Calculated properties

- WGeO4 (Pnna, orthorhombic): TPSS computed band gap Eg 1.25 eV
- Ga5N2PAs2 (R3m, rhombohedral): mBEEF DOS within ~0.2 eV of EF 0.056 states/eV per atom
- ZrCu3S4 (P-43m), -1.5% biaxial strain in the (001) plane: SCAN DOS within ~0.2 eV of EF 0.985 states/eV per atom
- SnZn4Te5 (Imm2, orthorhombic): GLLB-SC computed direct gap Eg,dir 2.044 eV
- Sb2AsS2 (C2/m, monoclinic): HSE06+D3(BJ) computed direct gap Eg,dir 0.810 eV
- GaSeF (C2/m, monoclinic): SevenNet-0+D3(BJ) (machine-learned potential) (remark: doubtful: the cell is unstable against strain in DFT) bulk elastic modulus 18 GPa
- high-temperature V3O5 (C2/c, monoclinic), at 7.5 gigapascals: DFT (PBEsol) magnetization M 0.57 μ_B/atom
- Ge2SiN4 (I-42d, tetragonal), uniaxially strained by -2% along [001]: G0W0+BSE optical reflectance for 589 nm light 14.42 %, real part of the complex refractive index at 589 nm 2.224
- wurtzite AlN (P63mc), +4.5% shear strain between [1-100] and [11-20]: DFT (r2SCAN) computed direct gap Eg,dir 4.864 eV [observed: unstrained AlN (adamantine, P63mc): band gap 6.2 eV (300 K)]
- Ta3Co5 (Cmmm), -1.2% uniaxial strain along [010]: DFT (r2SCAN) cell volume per atom 12.9 A^3/atom
- Co3Ti2Ge (P63/mmc, hexagonal): DFT (r2SCAN) DOS within ~0.4 eV of EF 1.016 states/eV per atom
- Nb3HfN2 (P4mm, tetragonal): DFT (r2SCAN) cell volume per atom 13.7 A^3/atom
- CuPd (R-3m, rhombohedral), at 9 gigapascals: BLYP cell volume per atom 13.8 A^3/atom [observed: CuPd (Pm-3m) at ambient pressure: volume 13.34 Å³/atom (diffraction)]
- ZnCd2MgTe4 (Pmm2, orthorhombic): WC computed band gap Eg 1.12 eV
- RuKCs2C6N6 (Fm-3m, cubic): DFT (PBEsol) ΔHf -0.06 eV atom⁻¹
- InAuGeSe2S2 (C2, monoclinic), uniaxially strained by -1.6% along [100]: DFT (r2SCAN) me* 0.16 m₀
- WSnO5 (C2, monoclinic), uniaxially strained by +3% along [010]: DFT (PBEsol) computed band gap Eg 2.35 eV
- Ca2Fe2Cu (Immm): DFT (PBEsol) (remark: not the ground state; without LO-TO splitting) top zone-centre optical mode 247 cm-1
- Ir4MnNd2As3 (P-4m2, tetragonal): SevenNet-l3i5 (machine-learned potential) (remark: doubtful: it relaxed to a cell whose proportions differ from the given one's by over 8%) cell volume per atom 18.5 A^3/atom
- Au2CuIn (I4/mmm): DFT (PBEsol) cell volume per atom 16.6 A^3/atom
- Cu3Pd5 (P4/mmm, tetragonal), [100], [001] shear strain component = +0.75%: BLYP DOS within ~0.2 eV of EF 0.975 states/eV per atom
- CdHg2ZnTe4 (I-4), -1.6% biaxial strain in the (001) plane: hybrid DFT (HSE06) cell volume per atom 33.2 A^3/atom
- fergusonite NbYO4: DFT (PBEsol) computed band gap Eg 3.55 eV [observed: optical gap 4.4 eV (at an unstated temperature, from Tauc plots of transmittance, on a single crystal)]
- CuAgHgSnTe4 (I-4), +2.25% biaxial strain in the (001) plane, other dimensions held: BEEF-vdW E(ε) − E(0) 7.950 meV per atom, mean biaxial stress (tension positive) 1.604 GPa
- ScTa2Ga4 (I4/mmm), on the lattice of ScV2Ga4: hybrid DFT (HSE06) DOS within ~0.2 eV of EF 0.317 states/eV per atom, isotropic shear modulus μ (Hill approximation) 122.0 GPa, VRH-averaged elastic modulus E 308.6 GPa, single-crystal elastic constant C11 330.2 GPa, single-crystal elastic constant C12 174.4 GPa, single-crystal elastic constant C13 132.5 GPa
- NOCl (Pnma), at 3 GPa: r²SCANh computed direct gap Eg,dir 2.706 eV
- Nd2BiO2 (I4/mmm): MACE-MPA-0 (machine-learned potential) ΔHf -2.69 eV atom⁻¹
- GeSn6C (R3m, rhombohedral): DFT (r2SCAN) DOS within ~0.2 eV of EF 0.286 states/eV per atom
- Ga2S2Te (I41md), -1% biaxial strain in the (110) plane: DFT (PBEsol) direction-averaged hole mass mh (harmonic mean) 0.492 m₀, E(ε) − E(0) 1.092 meV per atom, mean biaxial stress (tension positive) -0.556 GPa
- HgSrS2O8 (R-3, rhombohedral): DFT (PBEsol) bulk elastic modulus 61 GPa
- ordered Hf0.5Ti0.5Rh3 (P4/mmm, tetragonal): rMS-RPBEl DOS within ~0.2 eV of EF 0.845 states/eV per atom
- PuCl3 (P63/m): DFT (r2SCAN) (remark: doubtful) computed band gap Eg 0.00 eV